Computed values

## Mg2HgZnS4 (R3m)
PBEsol results
remark: doubtful
ε(0): 9.9

## SiP (C2/m), +1.5% uniaxial strain along [010]
HSE06+D3(BJ) results
calculated E_g: 1.05 eV
lab value: unstrained SiP (Cmc21): band gap = 1.71 eV

## tetragonal Ta3HfW2 (P4/mmm, No. 123)
optB86b-vdW results
calculated E_g: 0.00 eV

## GaAl2Sb3 (Imm2)
PBEsol results
cell volume per atom: 29.1 A^3/atom